formula; space group; case; measured; functional; remark; result
MgHg3Zn2Te6; P3m1; -; -; r2SCAN; -; "calculated maximum gap around the Fermi energy 0.206 eV; calculated electronic gap between occupied and empty levels 0.206 eV"
PbVO3Cl; Pnma; -; band gap 2.25 eV (powder, diffuse reflectance); HSE06; -; "calculated maximum gap around the Fermi energy 3.456 eV; calculated electronic gap between occupied and empty levels 3.456 eV"
ordered GeS0.125Se0.875; Cm; -; -; HSE06; -; "calculated maximum gap around the Fermi energy 1.401 eV; calculated electronic gap between occupied and empty levels 1.401 eV"
21R-silicon carbide; -; Mg replacing Si (Mg_Si) (site 3 of 7), with 14.3% magnesium; undoped SiC (21R, R3m): band gap 2.86 eV (4.2 K, indirect, exciton gap (exciton binding energy not added)); r2SCAN; doubtful; calculated maximum gap around the Fermi energy 0.726 eV
chalcopyrite silver gallium selenide; I-42d; Rh replacing Ag (Rh_Ag), sublattice concentration 1/8; undoped AgGaSe2 (chalcopyrite, I-42d): band gap 1.8 eV (298 K); HSE12; -; "calculated maximum gap around the Fermi energy 1.176 eV; calculated electronic gap between occupied and empty levels 1.176 eV; total magnetic moment per cell 0.001 Bohr magnetons; highest spin magnetic moment among all atomic sites 0.001 Bohr magnetons"
lutetium oxysulfide (Lu2O2S); P-3m1; neutral vacant O site (Va_O), 30-site supercell; Lu2O2S (P-3m1): optical gap 4.48 eV (at an unstated temperature, by diffuse reflectance, on a powder); DD-PBE0+SOC; doubtful; calculated maximum gap around the Fermi energy 2.296 eV
BaSiP2O8; C2/m; -; -; PBEsol+D3(BJ); -; "calculated maximum gap around the Fermi energy 5.492 eV; calculated electronic gap between occupied and empty levels 5.492 eV"
Na2MnSnSe4; P-4; neutral Na-on-Mn antisite (Na_Mn), 32-site supercell; -; r2SCAN+rVV10; -; "calculated maximum gap around the Fermi energy 1.101 eV; calculated electronic gap between occupied and empty levels 0.266 eV"
Cd2BiAsO6; Cmc21; neutral O vacancy (site 2 of 4), 40-atom cell; -; r2SCAN0+SOC; -; "calculated maximum gap around the Fermi energy 4.200 eV; calculated electronic gap between occupied and empty levels 4.200 eV"
KGaH; C2/m; Cs replacing K (Cs_K), sublattice concentration 1/24; -; HSE06; doubtful; "calculated maximum gap around the Fermi energy 0.260 eV; calculated electronic gap between occupied and empty levels 0.260 eV"
ordered Sn0.5Ge0.5O2; Pmmm; Pb replacing Sn (Pb_Sn) (site 2 of 2), sublattice concentration 1/6; -; HISS; -; "calculated maximum gap around the Fermi energy 3.473 eV; calculated electronic gap between occupied and empty levels 3.473 eV"
ordered CdS0.4Se0.6; C2; neutral interstitial O atom (O_i), 40-site supercell; -; HSE06; -; "calculated maximum gap around the Fermi energy 1.551 eV; calculated electronic gap between occupied and empty levels 1.551 eV"